First-principles data

formula & space group & system & functional & remark & maximum zone-center phonon frequency (no LO-TO splitting) [cm^-1] & experiment \\
\hline
TaWCrAsP2 & Cm & - & MACE-MPA-0 (machine-learned potential) & without LO-TO splitting & 311 & - \\
B2 TaRu & - & - & r²SCAN & without LO-TO splitting & 139 & - \\
ReCsS$_4$ & No. 141 & - & MACE-MPA-0+D3(BJ) (machine-learned potential) & without LO-TO splitting & 493 & - \\
Cu$_3$Co$_3$Sb$_2$ & No. 99 & - & PET-OMat-S (machine-learned potential) & without LO-TO splitting & 238 & - \\
SiGe3 & P-6m2 & +2% uniaxial strain along [1-100], other dimensions held & MACE-MPA-0 (machine-learned potential) & without LO-TO splitting & 383 & - \\
PtTi & No. 221 & in the unit cell of TiFe & GGA-PBE & without LO-TO splitting & 263 & - \\
Si$_5$C$_4$Ge & No. 82 & +1% biaxial strain parallel to (001), zero out-of-plane strain & PET-OMAD-S+D3(BJ) (machine-learned potential) & without LO-TO splitting & 760 & - \\
SnSiGe$_2$ & No. 156 & +2.4% [11$\bar{2}$0] uniaxial strain & GGA-PBE & without LO-TO splitting & 358 & - \\
YScInN3 & P3m1 & - & vdW-DF2 & without LO-TO splitting & 547 & - \\
MoWN$_2$ & No. 194 & - & GGA-PBE & without LO-TO splitting & 558 & - \\
Ge$_3$Si$_5$ & No. 8 & uniaxial [100] strain of +1.5%, laterally clamped & GGA-PBEsol & without LO-TO splitting & 481 & - \\
H2TaNbO6 & C2/c & - & MACE-MPA-0 (machine-learned potential) & without LO-TO splitting & 2967 & - \\
Mo2SSe3 & P-3m1 & - & GFN1-xTB (tight binding) & doubtful: it relaxed to a cell whose proportions differ from the given one's by over 8%; without LO-TO splitting & 358 & - \\
LaYAl2O6 & I-42m & - & SevenNet-0+D3(BJ) (machine-learned potential) & without LO-TO splitting & 758 & - \\
W2SSeTe2 & P3m1 & +3% biaxial strain in the (0001) plane & rev-vdW-DF2 & without LO-TO splitting & 367 & - \\
LuInGa2O6 & P-3m1 & on the lattice of ScInGa2O6 & GGA-PBEsol & without LO-TO splitting & 697 & - \\
NbSiCSn & P3m1 & - & PET-MAD-S 1.6 (machine-learned potential) & without LO-TO splitting & 791 & - \\
InYLi$_2$O$_4$ & No. 119 & - & r²SCAN & without LO-TO splitting & 533 & - \\
nickel disilicide & No. 225 & -2% [110] uniaxial strain & GFN1-xTB (tight binding) & without LO-TO splitting & 226 & - \\
HfCuN$_2$ & No. 156 & - & PET-MAD-S 1.6 (machine-learned potential) & without LO-TO splitting & 706 & - \\
B3 aluminium antimonide & - & - & PBE+D3(BJ) & without LO-TO splitting & 320 & highest zone-centre phonon = 319 cm⁻¹ (infrared reststrahlen reflectivity) \\
LuLaCO & No. 160 & uniaxial [0001] strain of +3%, laterally clamped & SevenNet-0 (machine-learned potential) & without LO-TO splitting & 498 & - \\
In3P2Sb & I-4m2 & - & MACE-MPA-0 (machine-learned potential) & without LO-TO splitting & 298 & In3P2Sb (alloy, F-43m): highest zone-centre phonon = 295 cm⁻¹ (film, room-temperature Raman scattering) \\
AuBr & - & sheet, -1% biaxial strain in its plane & SevenNet-l3i5 (machine-learned potential) & doubtful: it relaxed to a cell whose proportions differ from the given one's by over 8%; without LO-TO splitting & 220 & - \\